{"compound": "CaLaPd2Pb2 intermetallic", "space_group": "P-3m1", "method": "MACE-MPA-0 (machine-learned potential)", "enthalpy of formation [eV per atom]": -0.64}
{"compound": "manganese cobalt silicide (Mn2Co3Si)", "space_group": "P6_3/mmc", "method": "PBEsol", "isotropic aggregate VS [km/s]": 3.125, "elastic-constant Debye temperature TD [K]": 463.1}
{"compound": "monoclinic Ba2BiTaO6", "method": "GW (G0W0 from HSE06)", "theoretical band-gap energy [eV]": 3.84, "measured": "Ba2BiTaO6 (R-3): band gap = 3.2 eV (film, 40 nm, optical absorption)"}
{"compound": "C8H18N2O4", "space_group": "C2/m", "method": "rVV10", "volume [Å³/atom]": 8.1, "measured": "volume = 8.38 Å³/atom (298 K, diffraction)"}
{"compound": "tantalum selenide (TaSe2)", "space_group": "R-3m", "system": "lattice parameters set to TaS2 values", "method": "LDA", "DOS near EF (about ±0.2 eV) [states/eV per atom]": 0.494}
{"compound": "C4H11NO2Te", "space_group": "Pmn21", "system": "at 6 GPa", "method": "M11", "theoretical direct gap Eg,dir [eV]": 8.793}
{"compound": "rubidium sodium phosphide (Rb2NaP)", "space_group": "P6_3/mmc", "method": "vdW-DF3-opt2", "lowest zone-center optical phonon frequency (negative if imaginary) [cm^-1]": 53.18}
{"compound": "Au2NiSn intermetallic", "space_group": "R3m", "system": "[1-100], [0001] shear strain component = +3.6%", "method": "r²SCAN", "theoretical band-gap energy [eV]": 0.00}
{"compound": "CsMg4SbAs2", "space_group": "P4/mmm", "method": "mBEEF", "remark": "doubtful", "electron effective mass [m₀]": 0.38}
{"compound": "Nb2Ti3V4", "space_group": "P-3m1", "method": "r2SCAN+SOC", "volume [Å³/atom]": 15.6}
{"compound": "SrPdFeBi2 intermetallic", "space_group": "F222", "method": "MS-B86bl", "net magnetization [Bohr magnetons per atom]": 0.00}
{"compound": "SiS2", "space_group": "P63/mmc", "method": "HSE06+D3(BJ)", "theoretical band-gap energy [eV]": 0.46}